r²SCAN+D3(BJ)-ATM gives Ag₃Ga₂InS₆ [C2/m, No. 12] (remark: doubtful: it includes the strain energy of another functional's geometry) a formation energy from the elements of -0.5 eV/atom. PBEsol gives AsCaCdNa [F4̄3m, No. 216] a GH of 22.57 GPa, a Hill Young's modulus EH of 56.61 GPa, a C11 of 69.49 GPa, a C12 of 22.87 GPa, a C44 of 22.08 GPa and a Hill-averaged Poisson ratio of 0.254. TPSS predicts that Au₂MoZr₃ [P4/mmm, No. 123] has a DOS within ~0.2 eV of EF of 0.921 states/eV per atom. PBEsol predicts that shandite-type In₂Ni₃Se₂ (4 GPa) has a DOS within ~0.2 eV of EF of 0.505 states/eV per atom. PBEsol gives Al₃As₂Sb [P6₃mc, No. 186] a formation energy from the elements of -0.3 eV/atom. CHGNet 0.3.0 (machine-learned potential) predicts that D022 Ni₃V (uniaxial [001] strain of +0.8%) has a volume of 11 Å^3/atom. Measurements on unstrained Ni3V (I4/mmm) find a volume of 11.31 Å³/atom (diffraction). PET-OMat-S (machine-learned potential) gives AlNi₃Ti₂ [P4/mmm, No. 123] (remark: without LO-TO splitting) a highest-frequency Γ mode without LO–TO splitting of 310 cm⁻¹. PBEsol+DMFT gives Rh₂Ta [Cmcm, No. 63] (keeping the TaPt₂ lattice) a highest long-lived on-site d-electron moment in the paramagnetic (PM) phase of 0.082 μB, a maximum equal-time d-shell moment of 1.258 μB and an effective mass enhancement of 1.113. PET-MAD-S 1.6 (machine-learned potential) gives HfPd₂Si [P6₃/mmc, No. 194] a lowest ω_opt(Γ) (< 0 if imaginary) of 93.66 cm⁻¹. HSE06 predicts that IrNb₅ [P2/m, No. 10] has a theoretical band gap Eg of 0.0 eV. r²SCAN gives GaY₅ [P4/mmm, No. 123] a ρ of 4.745 g cm⁻³, an avg. NN distance rNN of 3.325 Å, a lattice parameter along the a axis of 3.559 Å, a c of 14.21 Å and a mean bond length between the Ga site and its 8 nearest neighbours of 3.092 Å. HSE06 gives Cd₃In₄Mg₄Zn [P4̄3m, No. 215] a volume of 25 Å^3/atom. r²SCAN predicts that Cu₂Ir₂Ni [C2/m, No. 12] has a ρ of 14.93 g cm⁻³, an avg. NN distance rNN of 2.544 Å, a lattice parameter along the a axis of 4.595 Å, a length of lattice vector b of 2.653 Å, a c of 10.52 Å and a β angle of the conventional unit cell of 98.36 degrees. HSE06 predicts that GaZr₃ [P6₃/mmc, No. 194] has a DOS within ~0.2 eV of EF of 0.665 states/eV per atom, a GH of 50.57 GPa, a Hill Young's modulus EH of 130.6 GPa, a C11 of 160.6 GPa, a C12 of 87.11 GPa and a C13 of 60.29 GPa. SevenNet-0 (machine-learned potential) predicts that As₂Ga₂In₅Sb₅ [R3m, No. 160] (3 GPa) has a volume of 31 Å^3/atom. rMS-RPBEl gives zinc blende TeZn (uniaxial [111] strain of +1.5%) a volume of 29 Å^3/atom. In the lab, unstrained TeZn (F-43m) shows a volume of 28.22 Å³/atom (diffraction). r²SCAN+SOC predicts that Mg3ZnAg2 [P4/mmm] has a DOS within ~0.2 eV of EF of 0.284 states/eV per atom. r²SCAN gives Cd₃SeTe₅Zn₃ [P3m1, No. 156] (1 GPa) (remark: without LO-TO splitting) a highest-frequency Γ mode without LO–TO splitting of 223 cm⁻¹. SCAN gives Ge₂Ni₃Pt₃Si [P6̄2m, No. 189] (remark: doubtful: it includes the strain energy of another functional's geometry) a formation energy from the elements of -0.5 eV/atom. r²SCAN gives Al₂InPd₂ [C2/m, No. 12] a volume of 17 Å^3/atom. r²SCAN predicts that NiAs-type ScTe (remark: without LO-TO splitting) has a highest-frequency Γ mode without LO–TO splitting of 212 cm⁻¹. rev-vdW-DF2 predicts that AgCo₄Ti [F4̄3m, No. 216] (remark: doubtful) has a theoretical band gap Eg of 0.0 eV. PET-OMat-S (machine-learned potential) predicts that TaNbP2 [Pmm2] (+1.5% biaxial strain in the (010) plane) has a volume of 16 Å^3/atom. r²SCAN gives L12 Al₃Zr [Pm3̄m, No. 221] (3 GPa) (remark: without LO-TO splitting) a highest-frequency Γ mode without LO–TO splitting of 348 cm⁻¹. r²SCAN+D3(BJ)-ATM gives AlNaP₂S₅Se [P1, No. 1] a mixing energy relative to NaAlP₂Se₆ and NaAlP₂S₆ in the C2 structure of 3.556 meV atom⁻¹. PET-MAD-S 1.6 (machine-learned potential) predicts that Ga₂Ir [P6̄2m, No. 189] has a volume of 15 Å^3/atom. Experimentally, Ga2Ir (Cmcm) has a volume of 15.32 Å³/atom (diffraction). GW (G0W0@PBEsol) predicts that AlAs₂Ga [Cm, No. 8] has a theoretical min. direct gap of 1.710 eV. optB86b-vdW predicts that Ti2Rh2BiAs [P-4m2] has a mh* (harmonic average over directions) of 0.608 m_e, a GH of 47.60 GPa, a Hill Young's modulus EH of 128.8 GPa, a C11 of 214.0 GPa and a C12 of 105.8 GPa. r²SCAN+SOC gives CoMnNiPt [Pmmm, No. 47] a net magnetization of 1.7 μB per atom. mBJ gives AlBN₂ [R3m, No. 160] (uniaxial [0001] strain of +0.75%) a theoretical band gap Eg of 4.4 eV. r²SCAN predicts that AuW₅ [Cmmm, No. 65] has a formation energy from the elements of 0.3 eV/atom. PBEsol predicts that In₂N₄ScY [Cmmm, No. 65] (remark: doubtful: the gap is so narrow that the bands may be crossed or inverted) has a theoretical band gap Eg of 0.1 eV.